Computed values

According to r²SCAN+rVV10, Pd substituting for Mo in alpha-MoO3 (space group Pnma) (25% Pd) has a b of 3.738 Å, a lattice parameter c of 3.869 Å and a mean distance between the dopant and its 4 nearest neighbours of 1.896 Å.
According to DFT (PBEsol), KHS (space group Pmc21) (remark: doubtful) has a b of 4.669 Å and a lattice parameter c of 9.330 Å.
At the r²SCAN+D3(BJ) level, Ge on the N site (GeN) (site 1 of 2) in AgC4N3 (space group No. 46) (1/12 substitution) (remark: doubtful) shows a b of 9.837 Å.
According to r²SCAN+rVV10, an ultrathin sheet of ordered GeSe0.5Te0.5 (space group No. 26) (1-layer) (remark: doubtful: two programs disagree under rev-vdW-DF2) has a b of 4.452 Å.
At the r2SCAN meta-GGA level, Cl on the I site (ClI) in RbH2SeI (space group No. 51) (doped with 25% chlorine) shows a b of 5.077 Å.
According to r2SCAN meta-GGA, Cd on the Bi site (CdBi) (site 2 of 4) in a sheet of Bi4Sb2S2Te7 (doped with 25% cadmium) (remark: doubtful) has a b of 22.24 Å.
According to HSE06+D3, Cl on the Se site (ClSe) (3-fold site) in As2SSe2 (space group No. 12) (1/12 substitution) has a b of 3.625 Å, a lattice parameter c of 9.525 Å, a mean distance between the dopant and its 3 nearest neighbours of 3.031 Å and a per-atom volume change ΔV/V0 of 1.080 %.
At the r2SCAN meta-GGA level, P substituting for Te (next to 5 Pb and 1 Sn) in Pb3Sn2HgTe6 (space group Pm) (1 in 12) shows a b of 4.461 Å, a mean distance between the dopant and its 6 nearest neighbours of 2.999 Å and a per-atom volume change ΔV/V0 of -2.630 %.
At the r²SCAN+D3(BJ) level, Hg6S5Te (space group No. 5) (remark: doubtful: two programs disagree under rev-vdW-DF2) shows a b of 4.245 Å.
At the DFT (PBEsol) level, AgAu3Hg4Se2S2 (space group No. 1) (remark: doubtful) shows a b of 7.096 Å and a lattice parameter c of 7.226 Å.
At the rev-vdW-DF2 level, Sb2Te5 (space group No. 12) shows a b of 4.205 Å, a density of 5.928 g/cm3, a conventional-cell β of 116.9 degrees and an average distance from Te to its 2 nearest neighbors of 2.996 Å.
According to r2SCAN meta-GGA, Ni4AgPdSn8 (space group No. 12) (remark: doubtful: the k-mesh, or the interpolation on it, may be too coarse) has a b of 4.183 Å and a lattice parameter c of 7.296 Å.
At the r2SCAN meta-GGA level, Sb substituting for Sn in Mg6Ag5Sn (space group Immm) (1 in 4) (remark: doubtful: two programs disagree under PBEsol) shows a b of 6.949 Å and a lattice parameter c of 14.05 Å.
According to r²SCAN+D3(BJ), Te on the I site (TeI) in ZrIBr2 (space group No. 40) (1/8 substitution) has a b of 6.836 Å, a lattice parameter c of 12.47 Å and a mean distance between the dopant and its 2 nearest neighbours of 2.773 Å.
At the r2SCAN meta-GGA level, As on the Bi site (AsBi) in CsKPb2Bi2 (space group No. 8) (1/12 substitution) shows a b of 6.968 Å, a lattice parameter c of 7.146 Å, a mean distance between the dopant and its 6 nearest neighbours of 3.424 Å and a per-atom volume change ΔV/V0 of -0.684 %.
According to DFT (PBEsol), FeB (space group Cmcm) has a b of 7.385 Å, a lattice parameter c of 2.952 Å, a density of 7.163 g/cm3, a mean nearest-neighbour (NN) spacing of 1.963 Å and an average distance from Fe to its 7 nearest neighbors of 2.113 Å. When FeB (Cmcm) is measured, a = 2.951, b = 7.564, c = 2.953 Å (powder, X-ray diffraction, on the paper's own axes). When FeB (orthorhombic, Pnma) is measured, the density is 6.73 g/cm³ (theoretical density).
According to DFT (PBEsol), Hg substituting for Ag (site 1 of 2) in Ag3F8 (space group P21/c) (16.7% Hg) has a b of 11.27 Å and a mean distance between the dopant and its 4 nearest neighbours of 2.282 Å.
At the r2SCAN meta-GGA level, N on the O site (NO) (site 6 of 6) in MnI2O6 (space group No. 4) (doped with 8.33% nitrogen) (remark: not the ground state; doubtful) shows a b of 5.073 Å, a mean distance between the dopant and the closest atom of 1.882 Å and a per-atom volume change ΔV/V0 of -2.701 %.
According to HSE06 hybrid DFT, Sn on the Ge site (SnGe) (site 1 of 2) in GeS2 (space group No. 43) (1/12 substitution) has a b of 23.04 Å and a mean distance between the dopant and its 4 nearest neighbours of 2.404 Å.